At the PBE level, HfTi2N3 (space group P-3m1) shows a cell parameter a of 3.093 Å, a c of 7.495 Å, a density ρ of 8.456 g/cc, a mean NN distance of 2.166 Å and a smallest interatomic separation of 2.138 Å.

According to PBE, the (100) face of Cu3Ti-type SnCu₃ (8.5 Å film) has a work function φ of 4.48 eV.

At the PBEsol level, iridium(IV) oxide (IrO₂) (space group #136) (under +0.75% of biaxial strain in the (001) plane) shows an electronic density of states near the Fermi level (within about 0.4 eV) of 0.479 states/eV per atom.

According to SevenNet-l3i5 (machine-learned potential), a neutral aluminum vacancy defect (site 2 of 3) in Al₃AgTaTi (space group #38) (36-atom cell, from the pure elements) has an E_f of 1.76 eV.

At the rev-vdW-DF2 level, a (010) film of TaNb3Ru4 (about 12 Å thick (on the ordered crystal's own axes), with W for the outermost Nb) shows an electronic density of states near the Fermi level (within about 0.2 eV) of 0.866 states/eV per atom.

According to PET-OMat-S (machine-learned potential), the (101) face of dinickel boride (Ni₂B) (space group #140) (6.4 Å film) has an E_surf of 2.28 J/m2.

According to PBE, AlGa₃O₆ (space group #146) has a V/N of 9.7 Å^3/atom.

According to LDA, the (11-20) surface of In2AlP2As (space group P3m1) (4.1 Å film) (remark: doubtful: it includes the strain energy of another functional's geometry) has an E_surf of 0.64 J/m2.

At the r2SCAN level, the (11-20) face of NiAs-type chromium monoantimonide (8.0 Å film) shows a work function φ of 4.82 eV.

At the PET-OMAD-S (machine-learned potential) level, GaInNAs (space group #156) shows a V/N of 18.9 Å^3/atom.

At the PBE level, the (100) surface of GaAl4As5 (space group I-4) (13.5 Å film) shows an E_vac − E_CBM of 4.23 eV.

At the PBEsol level, a sheet of HfTe2 (space group P-3m1) (4 layers) shows an electronic density of states near the Fermi level (within about 0.2 eV) of 0.248 states/eV per atom.

At the PBE level, neutral antimony on the aluminum site in aluminium antimonide (AlSb) (space group #36) (under +1.2% of biaxial strain in the (11-20) plane, 32-atom cell) shows an average nearest-neighbor outward relaxation at the defect site of 0.268 Å and a maximum host-atom displacement Δr_max of 0.316 Å.

At the LDA level, the (11-20) surface of Si2CGe (space group P3m1) (5.1 Å film) shows an electronic density of states near the Fermi level (within about 0.2 eV) of 0.264 states/eV per atom.

At the PBE level, silicon at the nitrogen position in Al₆C₃N₂ (space group #166) (1 in 6) (remark: doubtful: the moment doesn't fit the electron count, so bands are partly filled on this k-mesh) shows a total spin magnetic moment of the cell of 0.753 μB and a largest local magnetic moment (spin contribution) of 0.085 μB.

According to RPBE, the (100) surface of Ga2AlP3 (space group I-4m2) (7.7 Å film) has an E_vac − E_CBM of 4.12 eV.

At the HSE06 level, lanthanum at the barium position in orthorhombic barium dihydride (1 in 8) shows a computed maximum gap around the Fermi energy of 3.436 eV, a computed energy gap between occupied and unoccupied states of 0.000 eV and a largest local magnetic moment (spin contribution) of 0.098 μB.

According to LDA, titanium at the aluminum position in AlInSc₂O₆ (space group #146) (1 in 4) has a total spin magnetic moment of the cell of 0.926 μB and a largest local magnetic moment (spin contribution) of 0.446 μB.

According to PBE+D3, a neutral arsenic vacancy defect (site 4 of 6) in AlB₅As₆ (space group #6) (24-atom cell) (remark: doubtful: the moment doesn't fit the electron count, so bands are partly filled on this k-mesh) has a total spin magnetic moment of the cell of 0.548 μB and a largest local magnetic moment (spin contribution) of 0.113 μB.

According to optB88-vdW, Ga₄TeSeS₂ (space group #156) has a V/N of 25.1 Å^3/atom.

At the PBE level, the (11-20) face of ZrHfN₂ (space group #187) (6.3 Å film) shows an electronic density of states near the Fermi level (within about 0.2 eV) of 0.560 states/eV per atom.

At the HSE06@PBE level, a nanosheet of Janus SnSSe (space group #156) (3 layers) shows a computed minimum direct band gap of 1.693 eV.

At the PBEsol0 level, CsRbIn2Br3F3 (space group R3m) (remark: doubtful: it includes the strain energy of another functional's geometry) shows an excess enthalpy over a mechanical mixture of R3m Cs₂In₂Br₃F₃ and R3m Rb₂In₂Br₃F₃ of 3.649 meV per atom.

According to PBEsol+D3, the (11-20) surface of InGaAsSb (space group R3m) (8.8 Å film) has an E_vac − E_CBM of 3.90 eV.

At the PET-OMAD-S (machine-learned potential) level, Sc4AlN5 (space group C2/m) shows a VRH shear modulus G of 156.3 GPa, a VRH-averaged elastic modulus E of 375.3 GPa, a Hill-averaged Poisson ratio of 0.200, a speed of sound (longitudinal, polycrystalline) of 9.809 km s⁻¹, an isotropic aggregate VS of 6.005 km s⁻¹ and a Debye temperature from elastic constants of 898.5 K.

At the HSE03 level, the (010) face of GeSiO₄ (space group #65) (12.2 Å film) shows a VBM depth below vacuum of 8.81 eV.

In experiments on GaSe (P63/mmc), the optical gap is 3.3 eV (nanostructure, 1 layer, cathodoluminescence). According to LAK, a nanosheet of β-gallium monoselenide (4 layers) has a computed VBM–CBM gap of 1.79 eV.

At the PBE0 level, lithium cesium chromate (CsLiCrO₄) (space group #216) shows a computed minimum direct band gap of 5.110 eV.

According to LDA, the (010) surface of Pt2Mo-type VNi2 (space group Immm) (3.5 Å film) has a work function φ of 4.56 eV.

According to r2SCAN+D3(BJ), a neutral nitrogen vacancy defect in β-zirconium nitride iodide (24-atom cell) has an average nearest-neighbor outward relaxation at the defect site of 0.054 Å and a maximum host-atom displacement Δr_max of 0.079 Å.

According to PBE, the (001) face of scheelite-type lead tungsten oxide (space group #88) (6.1 Å film) has a mean NN distance of 1.926 Å, a film thickness measured between the outermost atomic centers of 4.787 Å and a smallest interatomic separation of 1.766 Å.

According to PBEsol, Cu2NF (space group P-4m2) (remark: doubtful: the average over energy may be far from the value at the Fermi level itself, and can even change the other way) has an electronic density of states near the Fermi level (within about 0.4 eV) of 0.369 states/eV per atom.